Calculated properties

* orthorhombic Cd2 Hg2 S5 Zn1 (space group Imm2, No. 44): Stillinger-Weber (force field) volume 23.8 Å³/atom
* monoclinic As1 Sb1 Sc2 Se4 Te2 (space group Pm, No. 6): PET-OMAD-S+D3(BJ) (machine-learned potential) volume 23.7 Å³/atom
* rhombohedral Cd5 S1 Te4 (space group R3m, No. 160): Stillinger-Weber (force field) volume 32.0 Å³/atom
* Ge: LDA volume 22.8 Å³/atom [measured: volume = 22.63 Å³/atom (298 K, diffraction)]
* rhombohedral Li2 Nb1 O6 Ta1 (space group R3, No. 146): PBE volume 10.8 Å³/atom
* NbTe4 (space group P4/mcc): PET-OMat-S (machine-learned potential) volume 30.0 Å³/atom [measured: volume = 28.88 Å³/atom (diffraction)]
* tetragonal Co1 Mn1 Ni6 (space group P4/mmm, No. 123): MEAM (force field) volume 11.1 Å³/atom
* orthorhombic Al3 Cu2 Ir1 (space group Cmmm, No. 65): PET-MAD-S 1.6 (machine-learned potential) volume 13.1 Å³/atom
* monoclinic Bi1 Sb1 (space group P21/m, No. 11): PBE volume 34.8 Å³/atom
* tetragonal As3 Ga1 In2 (space group I-4m2, No. 119): PET-OMat-S (machine-learned potential) volume 27.7 Å³/atom
* tetragonal Ca1 O6 Pb2 Sr1 (space group I-42m, No. 121): SevenNet-l3i5 (machine-learned potential) volume 15.0 Å³/atom
* WMoO6 (space group Amm2): rev-vdW-DF2 volume 12.7 Å³/atom
* rhombohedral Al3 As3 Bi1 Ga1 (space group R3m, No. 160): r2SCAN volume 25.0 Å³/atom
* tetragonal Na4 O4 Pt1 (space group I4/m, No. 87): SevenNet-0 (machine-learned potential) volume 14.4 Å³/atom
* monoclinic Ni2 Pt3 Ru1 (space group C2/m, No. 12): SevenNet-0 (machine-learned potential) volume 13.8 Å³/atom
* tetragonal Cu2 Hf1 Si4 Zr1 (space group P4mm, No. 99): PBE volume 15.4 Å³/atom
* delta′-LiAl3: MACE-MPA-0 (machine-learned potential) volume 16.4 Å³/atom
* rhombohedral Cd1 Ir2 Mg1 O12 Sr6 (space group R32, No. 155): MACE-MPA-0 (machine-learned potential) volume 14.4 Å³/atom
* rhombohedral Al1 Ga1 S3 (space group R3c, No. 161): PET-OMat-S (machine-learned potential) volume 18.1 Å³/atom
* rhombohedral In2 N4 Sc1 Y1 (space group R-3m, No. 166): PBEsol volume 12.6 Å³/atom
* monoclinic Hf3 O8 Zr1 (space group C2/m, No. 12): optB88-vdW volume 12.8 Å³/atom
* orthorhombic Mo1 Si4 Ti1 (space group F222, No. 22): PBE volume 13.9 Å³/atom
* W4FeCoB4 (space group C2/m): r2SCAN volume 10.2 Å³/atom
* Ge2BiSbSe5 (space group Cm): MACE-MPA-0 (machine-learned potential) volume 29.0 Å³/atom